{"formula": "cubic K2NaAsCl6", "sg": "Fm-3m, cubic", "xc": "r2SCAN", "hole effective mass m_h* harmonically averaged over directions [m₀]": 2.296}
{"formula": "Sc2InAlN4", "sg": "R-3m", "case": "+2% uniaxial strain along [0001]", "xc": "PBEsol", "unit-cell edge length a [Å]": 3.134, "c-axis lattice parameter [Å]": 30.97, "mass density [g cm⁻³]": 5.443, "average nearest-neighbor distance [Å]": 2.198, "min. Sc–1NN distance [Å]": 2.216, "longest Sc–X distance (X = first-shell neighbor) [Å]": 2.240}
{"formula": "rhombohedral AsI3 (arsenic triiodide)", "sg": "R-3, rhombohedral", "case": "4 GPa", "lab value": "AsI3 (R-3) at ambient pressure: band gap = 2.31 eV (90 K, indirect, optical absorption)", "xc": "GW (G₀W₀@PBE)", "computed electronic band gap [eV]": 2.4}
{"formula": "monoclinic TaNb2VO10", "sg": "Pm, monoclinic", "case": "4 GPa", "xc": "PBE+U", "hole effective mass m_h* harmonically averaged over directions [m₀]": 2.177}
{"formula": "L12 Fe3Pt", "xc": "PBEsol", "DOS near E_F (about ±0.2 eV) [states/eV per atom]": 1.158, "average v_F [10⁵ m/s]": 3.181, "spin polarization near the Fermi level [%]": -36.70, "Voigt–Reuss–Hill shear modulus [GPa]": 59.77, "Hill Young's modulus E_H [GPa]": 162.5, "C11 [GPa]": 225.6}
{"formula": "tetragonal SnGeS4", "sg": "I-4, tetragonal", "case": "ε_[100] = +2.4%, uniaxial", "xc": "PBE0@PBE", "computed direct band gap [eV]": 3.800}
{"formula": "tetragonal TaO2F (tantalum dioxyfluoride)", "sg": "P4/mmm, tetragonal", "case": "ε_[001] = -2.4%, uniaxial", "xc": "PBE", "elastic strain energy [meV per atom]": 10.42, "uniaxial stress (tension positive) [GPa]": -8.906}
{"formula": "monoclinic Ge2SiN4", "sg": "Pm, monoclinic", "xc": "LDA", "remark": "doubtful: it includes the strain energy of another functional's geometry", "formation enthalpy [eV atom⁻¹]": -0.8}
{"formula": "alpha-sodium manganese dioxide", "sg": "C2/m, monoclinic", "lab value": "ordered moment = 2.92 μB (for Mn, neutron powder diffraction)", "xc": "PBEsol", "remark": "doubtful", "hole effective mass m_h* harmonically averaged over directions [m₀]": 3.372, "highest spin magnetic moment among all atomic sites [μB]": 3.084}
{"formula": "TiS", "sg": "P63/mmc", "lab value": "volume = 15.18 Å³/atom (diffraction)", "xc": "SevenNet-l3i5 (machine-learned potential)", "atomic volume [Å³ per atom]": 15}
{"formula": "hexagonal ScH2Cl", "sg": "P6/mmm, hexagonal", "xc": "PET-OMAD-S (machine-learned potential)", "atomic volume [Å³ per atom]": 13}
{"formula": "NiCuBC", "sg": "Amm2", "xc": "PBEsol", "atomic volume [Å³ per atom]": 8}
{"formula": "C15 ScAl2", "lab value": "formation enthalpy = -141.6 kJ/mol (reaction calorimetry)", "xc": "PET-MAD-S 1.6 (machine-learned potential)", "formation enthalpy [eV atom⁻¹]": -0.5}
{"formula": "IrAl3", "sg": "R-3m", "case": "-0.8% uniaxial strain along [1-100]", "xc": "PBEsol", "atomic volume [Å³ per atom]": 15}
{"formula": "tetragonal AgScBi2O7", "sg": "I-4m2, tetragonal", "case": "2.5 GPa", "xc": "rVV10", "atomic volume [Å³ per atom]": 15}
{"formula": "orthorhombic AuCuSn2", "sg": "Pnnm, orthorhombic", "case": "ε = +2% along [010], all other strain components zero", "xc": "r2SCAN", "DOS near E_F (about ±0.2 eV) [states/eV per atom]": 0.318}
{"formula": "ilmenite-type MnNiO3", "lab value": "ordered moment = 2.2 μB (for Mn, neutron diffraction)", "xc": "PBE+U", "highest spin magnetic moment among all atomic sites [μB]": 3.047}
{"formula": "BaPbZr2O6", "sg": "I4mm", "xc": "PBE", "computed direct band gap [eV]": 3.450}
{"formula": "tetragonal YGaN2", "sg": "P-4m2, tetragonal", "xc": "GW (G₀W₀@PBE)", "computed direct band gap [eV]": 2.330}
{"formula": "orthorhombic Ba2BiTaO6", "sg": "Pmm2, orthorhombic", "case": "(100)-plane biaxial strain: +3%", "xc": "vdW-DF2", "elastic strain energy [meV per atom]": 12.79, "average in-plane stress (σ_xx + σ_yy)/2 (tensile > 0) [GPa]": 3.419}
{"formula": "SiCO4", "sg": "P21", "case": "+2.4% biaxial strain in the (010) plane", "xc": "PBE", "computed electronic band gap [eV]": 6.2}
{"formula": "orthorhombic Ba2Fe4S3Se3", "sg": "Amm2, orthorhombic", "xc": "PBEsol", "remark": "doubtful", "DOS near E_F (about ±0.4 eV) [states/eV per atom]": 0.681}
{"formula": "cubic LaAlO3", "sg": "Pm-3m", "case": "+1.6% biaxial strain in the (001) plane, other dimensions held", "xc": "LDA", "average nearest-neighbor distance [Å]": 2.044, "min. La–1NN distance [Å]": 2.669, "longest La–X distance (X = first-shell neighbor) [Å]": 2.690}
{"formula": "Ag4ClI3", "sg": "P3m1", "case": "+1% uniaxial strain along [11-20]", "xc": "LDA", "CBM effective mass [m₀]": 0.20}